Computed values

At the WC level, tin at the indium position (site 2 of 2) in In5GaN6 (P31m, #157) (1 in 15) (remark: doubtful: it includes the strain energy of another functional's geometry) shows a substitution energy of 0.44 eV.

At the r²SCAN level, a neutral hydrogen interstitial defect in CsCl-type ruthenium monosilicide (32-atom cell) shows a density of states within about 0.4 eV of the Fermi level of 0.173 states/eV per atom.

At the MS2 level, a sheet of HfSeS (Cm, #8) (2 layers) shows a theoretical band gap of 1.04 eV.

According to GGA-PBEsol, the (111) surface plane of metallic rhodium (Rh) (8.9 Å film) has a work function of 5.28 eV. When it is measured, the work function is 5.6 eV ((111) face).

At the GGA-PBEsol level, the (010) surface of In4GaPAs4 (Imm2) (8.4 Å film) shows an ionization potential of 4.89 eV.

At the DFT-LDA level, the Mn2FeSn (100) surface (Ama2, #40) (8.6 Å film) shows a work function of 4.39 eV.

According to HSE06@PBE, ordered Hf0.5Zr0.5GeO4 (I-4m2, #119) has a theoretical band gap of 5.98 eV.

At the DFT-LDA level, ordered Mg2Si0.5Ge0.5 (P4/mmm, #123) (remark: doubtful: the gap is so narrow that the bands may be crossed or inverted) shows a theoretical band gap of 0.04 eV.

At the DFT-LDA level, indium sulphide (In2S3) (R-3c, #167) shows a formation energy of -0.68 eV per atom. Experimentally, In2S3 (I41/amd) has a formation enthalpy of -355.6 kJ/mol (298 K).

At the DFT-LDA level, a neutral oxygen interstitial defect in YHg (Pm-3m, #221) (32-atom cell) shows a density of states within about 0.4 eV of the Fermi level of 0.844 states/eV per atom.

According to SevenNet-0 (machine-learned potential), the (001) surface plane of tricobalt tetraselenide (Co3Se4) (C2/m, #12) (15.8 Å film) has a surface energy of 0.81 J/m².

At the GGA-PBE level, a neutral sulfur-on-palladium antisite in palladium thiophosphate (Pd3P2S8) (P-3m1, #164) (26-atom cell, from the pure elements) (remark: doubtful: it includes the strain energy of another functional's geometry) shows a formation energy of 2.02 eV.